We ran hybrid DFT (HSE06) on beta-GaN and found that its computed min. direct gap is 2.857 eV. In the lab, GaN (F-43m) shows a band gap of 3.3 eV (zincblende, 0 K). When SnHfSi2O8 (Pmmm, no. 47) is calculated with DFT-PBE, the computed min. direct gap is 1.984 eV. We ran GW (G₀W₀@PBE) on RuOsAs4 (P2/m, no. 10) (under uniaxial strain of +1.5% in the [001] direction) and found that its computed min. direct gap is 1.163 eV. When ScGe2TaO6 (Fm-3m, no. 225) (at 3 GPa) is calculated with TPSS, the computed min. direct gap is 1.699 eV. We ran HSE06@PBE on In3P2As (Cc, no. 9) and found that its computed min. direct gap is 0.960 eV. We ran DFT (r2SCAN) on a two-dimensional crystal of GeSb2Se2Te2 (in-plane εxx = εyy = +2.4%) and found that its computed min. direct gap is 0.567 eV. When AuAlSe2 (Pmn21) (+2.4% uniaxial strain along [100], other dimensions held) is calculated with PBE0@PBE, the computed min. direct gap is 1.787 eV. We ran DFT (r2SCAN) on orthorhombic CaTiO3 (Pnma) (-1% biaxial strain in the (001) plane) and found that its computed min. direct gap is 2.811 eV. As measured, unstrained CaTiO3 (orthorhombic perovskite, Pnma) has a smallest direct gap of 3.5 eV (Gamma-Gamma, approximate). We ran HSE06@PBE on MoWO6 (P21, no. 4) (under uniaxial strain of +2.25% in the [100] direction) (remark: doubtful: the cells may differ in a second way, such as a distortion that only some of them made, so their differences needn't come from the stated change) and found that its computed min. direct gap is 3.022 eV. We ran DFT-PBEsol on Al3B5N8 (Pmm2, no. 25) and found that its computed min. direct gap is 2.983 eV. We ran HSE06@PBE on Os2P2NCl (Pc, no. 7) and found that its computed min. direct gap is 1.147 eV. When cubic ZrBaO3 (under uniaxial strain of +0.8% in the [111] direction) is calculated with HSEsol, the computed min. direct gap is 4.882 eV. In experiments on unstrained ZrBaO3 (cubic perovskite, Pm-3m), the smallest direct gap is 5.3 eV (Gamma-Gamma). When Y2GeSiO7 (Cm, no. 8) is calculated with GW (G₀W₀@PBE), the computed min. direct gap is 6.684 eV. We ran HSEsol on In5GaN6 (P31m) and found that its computed min. direct gap is 0.908 eV. We ran PBE+D3 on AgI-IV ((001)-plane biaxial strain: -1.5%) and found that its computed min. direct gap is 1.314 eV. In experiments on unstrained AgI (P63mc), the band gap is 2.8 eV. When ZnPb3Se4 (P3m1, no. 156) is calculated with hybrid DFT (HSE06), the computed min. direct gap is 1.791 eV. When Na3SbS3 (R3c, no. 161) (at 6 GPa) is calculated with PBE+D3(BJ), the computed min. direct gap is 2.556 eV. We ran DFT-PBEsol on TiPb3O5 (I4/mcm, no. 140) and found that its computed min. direct gap is 1.621 eV. We ran PBE+D3 on GaIn3Se2S2 (P3m1, no. 156) and found that its computed min. direct gap is 0.589 eV. When MgSrOS (R3m, no. 160) (at 12 GPa) is calculated with HSE06@PBE, the computed min. direct gap is 3.607 eV. When GeSiO4 (Cmmm, no. 65) (lattice fixed to that of SnSiO4) is calculated with DFT-PBEsol, the computed min. direct gap is 0.559 eV. We ran HSE03 on ZnPTe3 (R-3, no. 148) and found that its computed min. direct gap is 1.162 eV. We ran DFT-PBEsol on CdZn4S5 (P3m1) (+2% biaxial strain in the (0001) plane) and found that its computed min. direct gap is 1.480 eV. In the lab, CdZn4S5 (alloy, F-43m) shows a band gap of 3.25 eV (film, 190 nm, optical absorption). We ran HSE06@PBE on TaAlO4 (P-421m, no. 113) and found that its computed min. direct gap is 5.654 eV. We ran hybrid DFT (HSE06) on MnSe (P63/mmc) (+1.5% biaxial strain in the (10-10) plane) (remark: doubtful: the step to a band edge, which was taken from another method's bands, may not hold here) and found that its computed min. direct gap is 2.358 eV. In experiments on MnSe (F-43m), the band gap is 3.4 eV (film). We ran DFT (r2SCAN) on Sn2O3 (P21/c) and found that its computed min. direct gap is 1.741 eV. We ran HSE06@PBE on BAlN2 (P-4m2, no. 115) and found that its computed min. direct gap is 4.435 eV. When Ge2SiN4 (Cc) (at 4 GPa) is calculated with DFT-PBEsol, the computed min. direct gap is 2.866 eV. When hexagonal La2O2S (P-3m1, no. 164) is calculated with HSE06@PBE, the computed min. direct gap is 4.798 eV. We ran BLYP on Ge3Si3N8 (R3, no. 146) (under uniaxial strain of +1.5% in the [0001] direction) and found that its computed min. direct gap is 3.105 eV. When ScInN2 (P4/mmm, no. 123) is calculated with RPBE, the computed min. direct gap is 0.512 eV. When AlInN2O8 (C2, no. 5) is calculated with DFT-PBEsol, the computed min. direct gap is 3.298 eV.